DFT results

[DFT (PBE)] Ga3Al2As3Sb2 [I-4m2]: cell volume per atom = 26.2 Å^3/atom
[DFT (PBEsol)] GeBi2Te4 [I-4m2]: cell volume per atom = 32.4 Å^3/atom [measured: GeBi2Te4 (R-3m): volume 29.61 Å³/atom (diffraction)]
[DFT (PBE)] rock-salt lutetium monoselenide: cell volume per atom = 22.1 Å^3/atom [measured: volume 21.67 Å³/atom (diffraction)]
[MACE-MPA-0 (machine-learned potential)] Pb2LaNbS5O [Pmm2]: cell volume per atom = 26.9 Å^3/atom
[SevenNet-l3i5 (machine-learned potential)] Sn2SiGe3 [Cm]: cell volume per atom = 26.5 Å^3/atom
[MACE-MPA-0 (machine-learned potential)] ordered Cd0.5Zn0.5O [P3m1]: cell volume per atom = 14.6 Å^3/atom
[PET-OMat-S (machine-learned potential)] InAlPAs [P3m1]: cell volume per atom = 24.9 Å^3/atom
[DFT (PBE)] Co3Ge2 [P-6m2]: cell volume per atom = 13.0 Å^3/atom
[DFT (PBEsol)] In6SbAs4P [Cm]: cell volume per atom = 28.7 Å^3/atom
[DFT (r2SCAN)] CsK3Tl4O4 [P1]: cell volume per atom = 25.2 Å^3/atom
[DFT (PBE)] Mg2GeSiN4 [Pc]: cell volume per atom = 11.4 Å^3/atom
[SevenNet-l3i5 (machine-learned potential)] CaAg2P2 [I4/mmm]: cell volume per atom = 19.1 Å^3/atom
[DFT-LDA] CdAsP [I212121]: cell volume per atom = 22.4 Å^3/atom
[PBE+D3(BJ)] TaMoS4 [Cm]: cell volume per atom = 17.8 Å^3/atom
[DFT-LDA] In2Ga3AlP6 [C2]: cell volume per atom = 21.4 Å^3/atom
[SevenNet-0+D3(BJ) (machine-learned potential)] Sb2OTe2 [C2/m]: cell volume per atom = 26.2 Å^3/atom